Simulation summary

Compound; Symmetry; Case; Theory; Remark; Result; experiment
Co3Ir; P-1; -; r2SCAN; -; magnetic moment per atom 1.5 μ_B/atom; -
InGa3Sb2As2; P2_1; -; HSE06; -; "computed minimum direct band gap 0.82 eV; bandgap calculated with spin–orbit coupling (SOC) 0.67 eV"; -
PtCuAl2; Fm-3m; -; PBEsol; -; magnetic moment per atom 0.0 μ_B/atom; -
Ta3W2Au2; I4/mmm; -; r2SCAN; -; average volume per atom 17 Å3/atom; -
SnTe; R-3; -; r2SCAN+rVV10; -; average volume per atom 45 Å3/atom; SnTe (Fm-3m): volume 31.11 Å³/atom (diffraction)
CuNiVO4; Cmcm; (010) surface plane; the study of adsorption in HSE06+D4 (starting from r2SCAN's structures); -; "E_ads of CO (HSE06+D4) -0.75 eV; E_ads of H2O (HSE06+D4) -0.96 eV; HSE06-D4 relative adsorption energy ΔΔE_ads(CO − H2O) 0.20 eV"; -
Cu9O8(O2); P-1; -; r2SCAN+U+rVV10; -; average volume per atom 10 Å3/atom; -
La4Rh3Pt9; Pm-3m; -; r2SCAN; the magnetic order is undecided; magnetic moment per atom 0.2 μ_B/atom; -
Rb2Ag2Cu2TiWS8; Pma2; -; r2SCAN; -; "D_calc 4.03 g cm⁻³; energy relative to competing phases 70 meV per atom; cohesive energy Ec 4.04 eV per atom; DOS(EF) 0.30 per eV per atom"; -
AcI3; Cmcm; -; r2SCAN+rVV10; -; "D_calc 6.12 g cm⁻³; energy relative to competing phases 6 meV per atom; cohesive energy Ec 3.89 eV per atom"; -
PbZn(BO3)2; P2_1/c; -; r2SCAN+rVV10; -; E_f -2.0 eV per atom; -
LiV6O7; C2/m; -; r2SCAN; -; E_f -2.3 eV per atom; -
Fe7GaAl4; P-3m1; -; r2SCAN; -; "D_calc 6.27 g cm⁻³; energy relative to competing phases 48 meV per atom; cohesive energy Ec 4.33 eV per atom; DOS(EF) 0.66 per eV per atom"; -
HgGa2O4; Fd-3m; (100) surface plane; r2SCAN; -; ionization energy 6.1 eV; -
ScTaRu2; Fm-3m; -; r2SCAN; -; average volume per atom 16 Å3/atom; -
Al2(TeO3)3; P63/m; -; r2SCAN; -; average volume per atom 18 Å3/atom; -
Na2AgAs; Cmcm; -; r2SCAN+rVV10; -; "rigidity modulus 20 GPa; E 50 GPa"; -
CaNi4Ga6; P-6m2; -; r2SCAN; -; E_f -0.4 eV per atom; -
Cs2MgH4; I4/mmm; -; r2SCAN+rVV10; -; "rigidity modulus 13 GPa; E 32 GPa"; -
Sr5Bi2Te2; R3; -; r2SCAN+rVV10; -; "D_calc 5.56 g cm⁻³; energy relative to competing phases 40 meV per atom; cohesive energy Ec 3.71 eV per atom"; -
Lu6Os6Ga16Si; R3m; -; r2SCAN; -; E_f -0.5 eV per atom; -
CaGd3Tb4N8; R-3m; neutral v_N center; r2SCAN; 4f moments left out; change in total supercell magnetisation on introducing a vacancy 2.97 μB; -
Na2Lu4Si7CP2N16; Cm; -; r2SCAN; -; bulk modulus 182 GPa; -
Na2LiBa4AgTe4F4; P222; -; r2SCAN+rVV10; -; "D_calc 5.23 g cm⁻³; energy relative to competing phases 29 meV per atom; cohesive energy Ec 4.31 eV per atom"; -
HfSiO; P4/nmm; -; r2SCAN; -; "D_calc 8.41 g cm⁻³; energy relative to competing phases 258 meV per atom; cohesive energy Ec 6.55 eV per atom; DOS(EF) 0.44 per eV per atom"; -
Mg7Ge9O24; P2; -; r2SCAN; -; E_f -2.2 eV per atom; -
Ti3BN; Pnma; (201) surface plane; r2SCAN; -; E_surf 2.8 J m-2; -
NaSr4GdAg6(AsO4)6; P1; -; r2SCAN; -; E_f -1.8 eV per atom; -
CaIrO3; Cmcm; -; r2SCAN; -; "elongation of the equilibrium crystal habit 1.12; degree of flatness of the equilibrium particle shape 1.1; weighted surface energy γ̄ (Wulff shape) 1.38 J m-2; E_f of a 5 nm nanoparticle -1.767 eV per atom"; -
AuCd-type NbPt; -; -; r2SCAN; -; "largest atomic magnetic moment 0.39 μB; saturation magnetisation μ_0M_s 0.00 T; Fermi-level spin polarization magnitude 0.00 %; min(E_non-FM) − EFM -5 meV per magnetic atom"; -
Zn3GeAs2S2; P-4m2; (001) surface plane; r2SCAN; -; E_surf 0.7 J m-2; -
BeGaBr3; P2_1/c; -; r2SCAN; -; "D_calc 3.59 g cm⁻³; energy relative to competing phases 57 meV per atom; cohesive energy Ec 3.03 eV per atom"; -